We ran DFT (PBEsol) on rhombohedral Cu₂AgIn₄ (R-3m) and found that its density of states within about 0.2 eV of the Fermi energy is 0.358 states/eV per atom, its G_VRH is 25.84 GPa, its aggregate Young's modulus Y (VRH) is 69.51 GPa, its elastic constant C11 is 99.27 GPa, its elastic constant C12 is 63.62 GPa and its elastic constant C13 is 54.75 GPa.
In experiments on Al (Fm-3m) at ambient pressure, the volume is 16.60 Å³/atom (diffraction). When rhombohedral aluminum (Al) (R-3m) (at 5 GPa) is calculated with EAM (force field), the average volume per atom is 15 Å³/atom.
We ran r2SCAN meta-GGA on Be2SbN3 (Cmc21) and found that its average volume per atom is 10 Å³/atom.
We ran DFT (PBEsol) on trigonal HfMnCrO₆ (P312) (on the lattice of TiMnCrO6) and found that its density of states within about 0.2 eV of the Fermi energy is 0.451 states/eV per atom, its spin polarization near the Fermi level is 100 % and its largest atomic spin magnetic moment is 2.632 μB.
We ran GW (G₀W₀@HSE06) on monoclinic NaGaCl₃Br (Cm) (-2.4% uniaxial strain along [010]) and found that its calculated direct gap Eg,dir is 7.223 eV.
We ran r2SCAN meta-GGA on orthorhombic HfTi₂SiO₈ (Immm) and found that its reciprocal of the direction-averaged inverse hole effective mass is 1.744 m0.
Measurements on Lu2O3 (Ia-3) find a band gap of 5.5 eV (optical edge). We ran HSE06 hybrid DFT on orthorhombic lutetium(III) oxide (Lu₂O₃) (Cmcm) and found that its calculated direct gap Eg,dir is 4.386 eV.
When orthorhombic Ir₄SiGe (Pmn2₁) is calculated with DFT (PBEsol) (remark: without LO-TO splitting), the highest optical phonon frequency at Γ is 353 cm-1.